Q: What does r²SCAN+rVV10+SOC give for ordered Hg₀.₅Zn₀.₅S [Pmc2₁, no. 26]?
A: The theoretical largest gap near EF is 0.983 eV and the theoretical electronic gap between occupied and empty levels is 0.983 eV.

Q: What does r2SCAN give for Rh substituting for Si (site 1 of 2) in B3Si [Imma] (1 in 8)?
A: The theoretical largest gap near EF is 0.232 eV and the theoretical electronic gap between occupied and empty levels is 0.232 eV.
In the lab, undoped B3Si (Imma) shows a band gap of 2.0 eV (diffuse reflectance).

Q: What does r2SCAN give for Pt(Bi) in rhombohedral BiAlO₃ [R3c, no. 161] (1 of 8 replaced)?
A: The theoretical largest gap near EF is 1.413 eV and the theoretical electronic gap between occupied and empty levels is 1.413 eV.

Task: estimate the HSE06 result for Mg(Ag) in monoclinic silver(I) carbonate (1 of 12 replaced).
Answer: theoretical largest gap near EF 1.646 eV and theoretical electronic gap between occupied and empty levels 0.000 eV
Measurements on Ag2CO3 (P21/m) find an optical gap of 2.36 eV (from a Tauc plot for an indirect gap, at an unstated temperature, by diffuse reflectance, on a powder).

Q: What does PBEsol give for P(Se) in Fr₂PdSe₂ [Immm, no. 71] (1 of 14 replaced) (remark: doubtful)?
A: The theoretical largest gap near EF is 0.447 eV.

Q: What does HSE06 give for Sn substituting for Pb (site 2 of 4) in Mg3Pb4S3Se4 [R3m] (25% Sn)?
A: The theoretical largest gap near EF is 0.594 eV and the theoretical electronic gap between occupied and empty levels is 0.594 eV.

Task: estimate the GW (G0W0@r²SCAN) result for Cs₃MnO₃ [P1, no. 1].
Answer: theoretical largest gap near EF 3.068 eV and theoretical electronic gap between occupied and empty levels 3.068 eV

Task: estimate the HSEsol result for neutral Y(Sc) (site 2 of 2) in Y₂Sc₄InN₇ [C2/m, no. 12] (42 atoms/cell).
Answer: theoretical largest gap near EF 1.422 eV and theoretical electronic gap between occupied and empty levels 1.422 eV

Task: estimate the DD-r²SCANH result for silicon dioxide [Cmc2₁, no. 36].
Answer: theoretical largest gap near EF 10.60 eV and theoretical electronic gap between occupied and empty levels 10.60 eV
As measured, SiO2 (P3221) has an optical gap of 8.5 eV (the onset of absorption, not the exciton's peak, at 80 K, by optical absorption, on a single crystal).

Q: What does HSE06 give for neutral Vac(O) (site 2 of 3) in La₂CoPtO₆ [P2₁/c, no. 14] (40 atoms/cell)?
A: The theoretical largest gap near EF is 2.748 eV, the theoretical electronic gap between occupied and empty levels is 2.748 eV, the total spin magnetic moment of the cell is 12 Bohr magnetons and the highest spin magnetic moment among all atomic sites is 2.644 Bohr magnetons.

Q: What does r²SCAN+D3(BJ) give for Se(Br) in RhTe₆Br₃ [R3̄c, no. 167] (1 of 12 replaced)?
A: The theoretical largest gap near EF is 1.122 eV and the theoretical electronic gap between occupied and empty levels is 0.000 eV.

Task: estimate the MGGAC result for PtN2 [Pa-3].
Answer: theoretical largest gap near EF 2.042 eV and theoretical electronic gap between occupied and empty levels 2.042 eV

Task: estimate the r²SCAN+rVV10 result for Li(Sn) in 1T-tin(IV) sulfide (25% Li-doped).
Answer: theoretical largest gap near EF 0.875 eV and theoretical electronic gap between occupied and empty levels 0.000 eV
Measurements on undoped SnS2 (2H polytype, hexagonal layered, P-3m1) find a band gap of 2.48 eV (single crystal, 0 K, FTIR optical absorption).

Task: estimate the HSE06 result for BaLaMnNbO₆ [P1, no. 1] (remark: not the ground state).
Answer: theoretical largest gap near EF 3.095 eV, theoretical electronic gap between occupied and empty levels 3.095 eV and highest spin magnetic moment among all atomic sites 4.394 Bohr magnetons

Task: estimate the GW (G0W0@r²SCAN) result for ordered Hf₀.₅Zr₀.₂₅Ti₀.₂₅S₂ [P3m1, no. 156].
Answer: theoretical largest gap near EF 1.504 eV and theoretical electronic gap between occupied and empty levels 1.504 eV

Q: What does PBEsol give for Cs8LiNi11S16 [Amm2] (remark: doubtful: the moment doesn't fit the electron count, so bands are partly filled on this k-mesh)?
A: The theoretical largest gap near EF is 0.484 eV and the theoretical electronic gap between occupied and empty levels is 0.000 eV.

Task: estimate the OFR2 result for ordered PbS₀.₇₅Te₀.₂₅ [Amm2, no. 38].
Answer: theoretical largest gap near EF 0.573 eV and theoretical electronic gap between occupied and empty levels 0.573 eV

Task: estimate the HSE06 result for Ir substituting for Sb (next to 6 Se) in Sb2Se2Te [R3m] (1 in 14).
Answer: theoretical largest gap near EF 0.490 eV and theoretical electronic gap between occupied and empty levels 0.490 eV

Task: estimate the HSEsol result for a sheet of Na2HfI6.
Answer: theoretical largest gap near EF 3.330 eV and theoretical electronic gap between occupied and empty levels 3.330 eV

Q: What does vdW-DF-C09 give for Ag substituting for Hg in HgO [C2/c] (1 in 18) (remark: doubtful)?
A: The theoretical largest gap near EF is 0.202 eV.
Measurements on undoped HgO (Pnma) find a band gap of 2.15 eV (300 K).

Q: What does r2SCAN give for As(Sb) (next to 3 Al and 1 Ga) in ordered Ga₀.₂₅Al₀.₇₅Sb [Pmm2, no. 25] (1 of 16 replaced)?
A: The theoretical largest gap near EF is 1.126 eV and the theoretical electronic gap between occupied and empty levels is 1.126 eV.

Task: estimate the PBEsol result for Lu(Sc) (site 2 of 3) in ordered Sc₀.₃₇₅In₀.₂₅Al₀.₃₇₅N [P3m1, no. 156] (8.33% Lu-doped).
Answer: theoretical largest gap near EF 1.329 eV and theoretical electronic gap between occupied and empty levels 1.329 eV

Q: What does HSE06 give for neutral Vac(Cl) (site 1 of 3) in molybdenum trichloride oxide [C2, no. 5] (30 atoms/cell) (remark: doubtful: the cell may not be fully relaxed)?
A: The theoretical largest gap near EF is 0.685 eV, the theoretical electronic gap between occupied and empty levels is 0.262 eV and the highest spin magnetic moment among all atomic sites is 0.872 Bohr magnetons.

Task: estimate the HSE06 result for I(Te) (site 1 of 2) in ordered ZnS₀.₅Se₀.₂₅Te₀.₂₅ [P3m1, no. 156] (1 of 8 replaced).
Answer: theoretical largest gap near EF 1.065 eV and theoretical electronic gap between occupied and empty levels 0.000 eV

Q: What does HSE06 give for Rh(Ti) in tetragonal strontium titanium oxide (1 of 8 replaced)?
A: The theoretical largest gap near EF is 1.425 eV, the theoretical electronic gap between occupied and empty levels is 1.362 eV and the highest spin magnetic moment among all atomic sites is 0.669 Bohr magnetons.
As measured, undoped SrTiO3 (perovskite, I4/mcm) has a band gap of 3.22 eV (single crystal, 8 K, photoluminescence).

Task: estimate the r2SCAN result for P(S) (next to 1 Hf and 2 Sn) in a sheet of HfSnS₄ (12.5% P-doped).
Answer: theoretical largest gap near EF 0.809 eV and theoretical electronic gap between occupied and empty levels 0.809 eV

Task: estimate the vdW-DF-cx result for ScZn₂SbO₆ [R3, no. 146].
Answer: theoretical largest gap near EF 2.683 eV and theoretical electronic gap between occupied and empty levels 2.683 eV

Task: estimate the HSEsol result for a neutral S vacancy (site 1 of 3) in Sb2SSeTe [P1] (30-atom cell).
Answer: theoretical largest gap near EF 0.258 eV and theoretical electronic gap between occupied and empty levels 0.204 eV

Q: What does HSE06 give for Cd substituting for Al (site 1 of 2) in In2Ga2Al3Sb7 [Imm2] (1 in 6)?
A: The theoretical largest gap near EF is 0.715 eV and the theoretical electronic gap between occupied and empty levels is 0.000 eV.

Task: estimate the HSE06 result for Si(As) in monazite-type lanthanum orthoarsenate [P2₁/c, no. 14] (1 of 4 replaced).
Answer: theoretical largest gap near EF 4.339 eV, theoretical electronic gap between occupied and empty levels 2.040 eV, total spin magnetic moment of the cell 1 Bohr magnetons and highest spin magnetic moment among all atomic sites 0.692 Bohr magnetons

Q: What does HISS give for Au substituting for Mg in MgLaNO [Pmc21] (1 in 8)?
A: The theoretical largest gap near EF is 1.919 eV, the theoretical electronic gap between occupied and empty levels is 0.000 eV, the total spin magnetic moment of the cell is 1 Bohr magnetons and the highest spin magnetic moment among all atomic sites is 0.260 Bohr magnetons.

Task: estimate the HSE06 result for Er(V) in scheelite lutetium vanadate (1 of 8 replaced) (remark: doubtful).
Answer: theoretical largest gap near EF 2.673 eV
Experimentally, undoped LuVO4 (I41/amd) has a band gap of 3.76 eV (optical absorption).